First-principles data

1. fcc Pt, neutral boron in an interstitial position, 27-atom cell, from the pure elements: DFT (LDA) (remark: doubtful: it includes the strain energy of another functional's geometry) defect formation energy -0.4 eV
2. Ga<sub>2</sub>InAlS<sub>6</sub> (space group R3, no. 146), neutral sulfur vacancy (site 2 of 2), 30-atom cell: DFT (LDA) mean outward shift of the defect site's first shell of neighbours -0.059 Å, largest shift of a host atom 1.002 Å
3. PbBr<sub>2</sub> (space group P-3m1, no. 164), freestanding sheet, 1 layer: DFT (PBE) electron affinity 4.2 eV
4. L21 SnCo<sub>2</sub>V: DFT (PBEsol) lattice constant a 5.935 Å, density 9.133 g/cm³, mean distance to the nearest neighbour 2.570 Å, shortest distance between two atoms 2.570 Å [observed: a = 5.994 Å (diffraction)]
5. Al<sub>2</sub>AsSb (space group R3m, no. 160), neutral antimony vacancy, 28-atom cell: revTPSS (remark: doubtful) net spin moment of the cell 0.912 μB
6. FeBi<sub>2</sub>LaO<sub>6</sub> (space group R3, no. 146): DFT (r2SCAN) largest spin moment on one atom 3.871 μB
7. MgGeP2 (space group I-42d), (110) surface, 6.2 Å film: SCAN theoretical smallest direct gap 0.755 eV [observed: bulk MgGeP2 (sphalerite, F-43m): band gap 2.0 eV]
8. Sn<sub>4</sub>Cu(110) surface (space group Ccce, no. 68), 8.3 Å film: MS2 (remark: doubtful: it includes the strain energy of another functional's geometry) surface energy 0.6 J/m²
9. B<sub>6</sub>N<sub>3</sub>As<sub>2</sub>P(10-10) surface (space group P31m, no. 157), 8.9 Å film: PET-MAD-S 1.6 (machine-learned potential) surface energy -0.9 J/m²
10. TaAlO<sub>4</sub>(010) surface (space group C2/c, no. 15), 5.0 Å film: HSE06@PBE electron affinity 3.2 eV
11. TaSiC2 (space group P3m1): DFT (LDA) lattice constant a 3.183 Å, lattice constant c 16.39 Å
12. ZnCd<sub>2</sub>SSe<sub>2</sub>(100) surface (space group I-4m2, no. 119), 4.2 Å film: HSE06@PBE ionization potential 6.3 eV
13. wurtzite AlN(10-10) surface (space group P6<sub>3</sub>mc, no. 186), 5.4 Å film: PBE0@PBE ionization potential 7.0 eV [observed: AlN (P63mc): ionisation energy 9.5 eV (air-exposed epitaxial film, unchanged after sputter and anneal, synchrotron ARUPS)]
14. Zn<sub>2</sub>CdMgS<sub>4</sub>(11-20) surface (space group P3m1, no. 156), 9.8 Å film: DFT (PBEsol) mean distance to the nearest neighbour 2.328 Å, distance between the film's outermost nuclei 8.445 Å, shortest distance between two atoms 2.236 Å
15. OsRuAs4 (space group P2/m): DFT (PBE) lattice constant a 5.478 Å, lattice constant b 3.030 Å, lattice constant c 6.246 Å
16. matlockite-type BiOCl: HSE06@PBE theoretical band gap 3.6 eV [observed: band gap 3.3 eV]